HfScW2V2 in Imm2 by PET-MAD-S 1.6 (machine-learned potential) -> volume 17.4 Å3/atom
ordered GaSb₀.₇P₀.₁As₀.₂ in Pm, No. 6 by PBEsol -> volume 26.5 Å3/atom
ordered PtSn₀.₅Si₀.₅ in Pmn2₁, No. 31 by PBEsol -> volume 17.0 Å3/atom
ordered Sn₀.₂₅Si₀.₇₅ in P4̄m2, No. 115 by SevenNet-0 (machine-learned potential) -> volume 23.3 Å3/atom
ordered LiSe₀.₇₅S₀.₂₅ in P3m1, No. 156 by PBEsol -> volume 18.0 Å3/atom
ordered Al₀.₅Ga₀.₅P in P4̄m2, No. 115 by PBEsol+D3(BJ) -> volume 19.8 Å3/atom
cubic HgTe in F4̄3m, No. 216 by AM05 -> volume 35.0 Å3/atom [expt.: volume = 33.50 Å³/atom (diffraction)]
ordered Ba₀.₅Sr₀.₅NbO₃ in Fm3̄m, No. 225 by SevenNet-l3i5 (machine-learned potential) -> volume 14.0 Å3/atom
AsNbP in Cm, No. 8 by PBEsol -> volume 16.7 Å3/atom
Fe₃Ni in Cmmm, No. 65 by PBEsol -> volume 11.0 Å3/atom
BiSbSnTe₄ in R3m, No. 160 by LDA -> volume 31.8 Å3/atom
Ni₂Pd₄Si₃ in Amm2, No. 38 by PBEsol -> volume 12.9 Å3/atom
ZrSiGeO6 in P2 by MACE-MPA-0 (machine-learned potential) -> volume 18.7 Å3/atom
K4ZnCd3O6 in P1 by PBE+D3(BJ) -> volume 17.7 Å3/atom
Bi₂Sb₄Te₉ in C2/m, No. 12 by PET-OMat-S+D3(BJ) (machine-learned potential) -> volume 32.7 Å3/atom
In2HfSiO7 in Cm by MACE-MPA-0+D3(BJ) (machine-learned potential) -> volume 13.8 Å3/atom